Simulation summary

| crystal | space group | case | theory | remark | result | experiment |
|---|---|---|---|---|---|---|
| Ru6LaDyC4 | P6/mmm | - | PET-OMat-S (machine-learned potential) | - | V/N 13 Å³/atom | - |
| Ru5W4Ti | P4/mmm | under biaxial strain of +2.4% in the (001) plane, other dimensions fixed | DFT-PBEsol | - | density of states within about 0.2 eV of the Fermi energy 0.887 states/eV per atom; strain energy per atom 32.67 meV/atom; avg. in-plane stress (+ = tension) 14.68 GPa | - |
| ZnPdMg2 | P4/mmm | - | DFT (r2SCAN) | - | density of states within about 0.2 eV of the Fermi energy 0.282 states/eV per atom | - |
| Si4C3Ge | Pmm2 | at 6 GPa | rev-vdW-DF2 | - | largest Si–ligand distance in the first coordination shell 2.419 Å; (V − V0)/V0 -6.875 % | - |
| wurtzite InN | P63mc | - | r2SCAN+rVV10 | - | V/N 16 Å³/atom | volume = 15.39 Å³/atom (diffraction) |
| Sc4AlN5 | R-3m | -1.5% uniaxial strain along [11-20], other dimensions held | DFT-PBE | - | average nearest-neighbour interatomic distance 2.191 Å; shortest Al–neighbor distance in the first coordination shell 2.113 Å; largest Al–ligand distance in the first coordination shell 2.149 Å | - |
| CuAu-ordered Ga0.5Al0.5As | P-4m2 | +1% uniaxial deformation along [001] | DFT (LDA) | without LO-TO splitting | highest optical phonon frequency at Γ 373 1/cm | - |
| NaKTaNbO6 | R3 | - | DFT-PBEsol | - | ΔHf -2.6 eV atom⁻¹ | - |
| GeI2 | - | sheet | hybrid DFT (HSE06) | - | IP 6.2 eV | - |
| SnIn2CdSb4 | Cm | under biaxial strain of +1.5% in the (001) plane, other dimensions fixed | DFT-PBEsol | doubtful | density of states within about 0.2 eV of the Fermi energy 0.058 states/eV per atom; strain energy per atom 4.419 meV/atom | - |
| CoTiSi | P-62m | -3% strain along [1-100], no Poisson relaxation | DFT-PBE | - | average nearest-neighbour interatomic distance 2.377 Å; shortest Ti–neighbor distance in the first coordination shell 2.539 Å; largest Ti–ligand distance in the first coordination shell 3.079 Å | - |
| NiIrPt2Si4 | Pm | - | DFT-PBE | - | unit-cell edge length a 5.456 Å; unit-cell edge length b 3.520 Å; unit-cell parameter c 5.999 Å; calculated density 10.86 g/cm³; average nearest-neighbour interatomic distance 2.396 Å; interaxial angle β in the conventional cell 90.08 degrees | - |
| lithium formate monohydrate (LiCH3O3) | - | at 2 GPa | r2SCAN+D3(BJ) | - | calculated smallest direct gap 5.812 eV | - |
| TiZrPb2O6 | Amm2 | - | DFT (r2SCAN) | doubtful | me* 1.09 m_0 | - |
| InGa3As3Sb | Cm | +4.5% uniaxial strain along [001], other dimensions held | DFT (r2SCAN) | - | strain energy per atom 17.22 meV/atom; uniaxial normal stress (compression negative) 4.689 GPa | - |
| ordered Hf0.25Ti0.75Si | Pm | - | DFT-PBE | - | unit-cell edge length a 5.078 Å; unit-cell edge length b 3.680 Å; unit-cell parameter c 6.643 Å; calculated density 5.811 g/cm³; average nearest-neighbour interatomic distance 2.513 Å; interaxial angle β in the conventional cell 90.51 degrees | - |
| CuPt-ordered InP0.5As0.5 | - | - | revTPSS | - | ΔHf -0.2 eV atom⁻¹ | - |
| Al4GaP4As | R3m | at 8 GPa | PET-OMat-S (machine-learned potential) | - | V/N 20 Å³/atom | - |
| orthorhombic TiBaO3 | - | (001) in-plane biaxial strain of -1.6% | DFT-PBEsol | - | wavenumber of the lowest-lying optical phonon at the Brillouin zone centre (negative if imaginary) 158.1 1/cm; ε∞ (isotropic average) 6.180; long-wavelength index of refraction (isotropic average) 2.486 | unstrained TiBaO3 (P4mm): electronic permittivity = 5.76 (approximate, square of visible refractive index 2.4); unstrained TiBaO3 (orthorhombic, Amm2): refractive index = 2.395 (at 589 nm, least principal value) |
| SnGeSeTe | Pmn2_1 | +2% uniaxial deformation along [001] | optB88-vdW | - | calculated smallest direct gap 0.836 eV | - |
| Al2GaPAs2 | P3m1 | -0.5% uniaxial deformation along [0001] | DFT-PBEsol | - | wavenumber of the lowest-lying optical phonon at the Brillouin zone centre (negative if imaginary) 59.83 1/cm; ε∞ (isotropic average) 10.27; long-wavelength index of refraction (isotropic average) 3.205 | - |
| NiCoRuSi6 | I4mm | - | PET-OMat-S (machine-learned potential) | without LO-TO splitting | highest optical phonon frequency at Γ 360 1/cm | - |
| ordered Ba0.5Sr0.5O | P4/mmm | - | rigid-ion Morse (force field) | - | wavenumber of the lowest-lying optical phonon at the Brillouin zone centre (negative if imaginary) 77.79 1/cm | - |
| zinc blende VN | - | - | PET-OMAD-S (machine-learned potential) | - | V/N 11 Å³/atom | VN (Fm-3m): volume = 8.77 Å³/atom (diffraction) |
| InAu2Sb2 | I4/mmm | - | DFT-PBE | - | V/N 27 Å³/atom | - |
| GaSb | Cmcm | - | PET-MAD-S 1.6 (machine-learned potential) | - | ΔHf 0.1 eV atom⁻¹ | GaSb (F-43m): formation enthalpy = -0.217 eV/atom (298 K) |
| VFe2 | P-3m1 | - | DFT-PBEsol | - | magnetic moment 0.6 Bohr magnetons per atom | - |
| ordered Sn0.25Si0.75O2 | R3m | - | SevenNet-0 (machine-learned potential) | without LO-TO splitting | highest optical phonon frequency at Γ 1184 1/cm | - |
| ThGeO4 | I41/amd | - | DFT (r2SCAN) | - | unit-cell edge length a 7.259 Å; unit-cell parameter c 6.555 Å; calculated density 7.090 g/cm³; average nearest-neighbour interatomic distance 1.857 Å; shortest O–neighbor distance in the first coordination shell 1.757 Å; largest O–ligand distance in the first coordination shell 1.757 Å | a = 7.231 Å (zircon (β), thermally prepared), density = 7.16 g/cm³ (zircon (β), X-ray density) |
| Bi2Te3 | R-3m | -1.6% biaxial strain in the (0001) plane | GFN1-xTB (tight binding) | without LO-TO splitting | highest optical phonon frequency at Γ 181 1/cm | unstrained Bi2Te3 (rhombohedral tetradymite-type, R-3m): highest zone-centre phonon = 138.7 cm⁻¹ (single crystal, 15 K, polarized Raman) |
| O3-NaNiO2 | R-3m | - | DFT-PBEsol | - | V/N 10 Å³/atom | NaNiO2 (C2/m): volume = 9.98 Å³/atom (diffraction) |
| Mo4YN5 | P4/mmm | +1.5% uniaxial deformation along [001] | DFT-PBEsol | - | V/N 18 Å³/atom | - |